Simulation summary

Task: estimate the MACE-MPA-0 (machine-learned potential) result for trigonal mercury zinc selenide (HgZnSe2) (No. 156) ((10-10)-plane biaxial strain: -0.8%).
Answer: volume 26.9 Å³/atom

Q: What does CHGNet 0.3.0 (machine-learned potential) give for B1 LiCl ((001)-plane biaxial strain: +1%)?
A: The volume is 17.2 Å³/atom.
As measured, unstrained LiCl (Fm-3m) has a volume of 17.00 Å³/atom (diffraction).

Q: What does GGA-PBE give for rhombohedral Tl3AsS3 (No. 160) (at 1.5 GPa)?
A: The volume is 26.7 Å³/atom.
As measured, Tl3AsS3 (R3m) at ambient pressure has a volume of 26.41 Å³/atom (diffraction).

Task: estimate the MACE-MPA-0 (machine-learned potential) result for orthorhombic hafnium niobium oxide (HfNb2O6) (No. 21).
Answer: volume 24.5 Å³/atom

Q: What does rev-vdW-DF2 give for alpha-BeCl2 (Ibam) (+1.5% uniaxial strain along [001])?
A: The volume is 21.8 Å³/atom.
Experimentally, unstrained BeCl2 (Ibam) has a volume of 22.58 Å³/atom (diffraction).

Task: estimate the GGA-PBEsol result for BaNb3O6 (R3m) (+0.5% uniaxial strain along [0001]).
Answer: volume 12.2 Å³/atom
As measured, unstrained BaNb3O6 (R3m) has a volume of 13.19 Å³/atom (diffraction).

Task: estimate the GGA-PBE result for delta-TiN ((001)-plane biaxial strain: +1%).
Answer: volume 9.8 Å³/atom
Experimentally, unstrained TiN (Fm-3m) has a volume of 9.51 Å³/atom (diffraction).

Task: estimate the MACE-MPA-0 (machine-learned potential) result for brannerite-type ThTi2O6.
Answer: volume 13.2 Å³/atom
As measured, it has a volume of 12.84 Å³/atom (diffraction).

Task: estimate the GGA-PBEsol result for tetragonal magnesium zinc telluride (MgZn2Te3) (No. 115).
Answer: volume 29.7 Å³/atom

Task: estimate the GGA-PBE result for hexagonal zinc oxide (ZnO) (No. 186).
Answer: volume 12.4 Å³/atom

Task: estimate the GFN1-xTB (tight binding) result for tetragonal HfSi5N8 (No. 82).
Answer: volume 11.0 Å³/atom

Task: estimate the GGA-PBEsol result for orthorhombic Ti6BC3 (No. 38).
Answer: volume 10.6 Å³/atom

Task: estimate the DFT-LDA result for 2H-WTe2 (P63/mmc).
Answer: volume 23.9 Å³/atom

Task: estimate the PET-OMat-S (machine-learned potential) result for orthorhombic Ba2In2O5 (uniaxially strained by -2% along [100]).
Answer: volume 17.6 Å³/atom
In experiments on unstrained Ba2In2O5 (Ima2), the volume is 16.97 Å³/atom (diffraction).

Task: estimate the DFT-LDA result for tetragonal V-Mn-Zn compound VMnZn6 (No. 123) ((001)-plane biaxial strain: -0.8%).
Answer: volume 12.4 Å³/atom

Q: What does PET-OMat-S (machine-learned potential) give for monoclinic sodium nickel oxide (NaNiO2) (No. 14)?
A: The volume is 10.2 Å³/atom.
In experiments on NaNiO2 (C2/m), the volume is 9.98 Å³/atom (diffraction).